Compound & Symmetry & System & lab value & Theory & Remark & Result \\
\hline
W3MoS8 & Imm2 & +0.75% biaxial strain in the (010) plane & Mo0.25W0.75S2 (alloy, P63/mmc): optical gap 1.9 eV (1 layer, reflectance contrast at room temperature) & PBE+D3(BJ) & - & computed energy band gap 0.83 eV \\
thortveitite-type yttrium disilicate & - & +3% (001) biaxial strain & - & PBEsol & - & effective mass of electrons 0.54 m0 \\
Ba$_{2}$Hf$_{2}$N$_{3}$H$_{3}$ & P$\bar{4}$m2 & - & - & LAK & - & computed lowest direct band-gap energy E$_{dir}$ 2.356 eV \\
RbAu$_{3}$Se$_{2}$ & P$\bar{3}$m1 & - & - & HSE06@PBE & - & computed energy band gap 1.67 eV \\
BC$_{2}$N & P222$_{1}$ & -1.6% (010) biaxial strain & - & PBE0 & - & computed lowest direct band-gap energy E$_{dir}$ 4.125 eV \\
CaAl$_{2}$ & P6/mmm & starting from the P$\bar{3}$m1 structure & CaAl2 (Fd-3m): volume 21.49 Å³/atom (diffraction) & r²SCAN & - & mean atomic volume 22.8 Å³ per atom \\
BiRuLa$_{2}$O$_{6}$ & R3 & - & - & PBE & - & mean atomic volume 15.2 Å³ per atom \\
Pb$_{3}$Ti$_{2}$SnO$_{9}$ & P4mm & -2.4% (001) biaxial strain & - & HSE06 & - & computed lowest direct band-gap energy E$_{dir}$ 3.648 eV \\
In2GaAlN4 & I-4 & -1.5% biaxial strain in the (001) plane & - & PBEsol & doubtful & average high-frequency dielectric constant 6.750; n$_{avg}$ (long-wavelength limit, mean over directions) 2.598 \\
HfNbTi$_{2}$O$_{8}$ & C2/m & - & - & MACE-MPA-0 (machine-learned potential) & - & mean atomic volume 11.7 Å³ per atom \\
Zn$_{6}$SeTe$_{5}$ & P3m1 & under uniaxial strain of -2% in the [1$\bar{1}$00] direction & - & Stillinger-Weber (force field) & - & mean atomic volume 27.2 Å³ per atom \\
MgZrO$_{3}$ (magnesium zirconate) & Pnma & - & - & MACE-MPA-0 (machine-learned potential) & - & E$_{form}$ -3.13 eV atom⁻¹ \\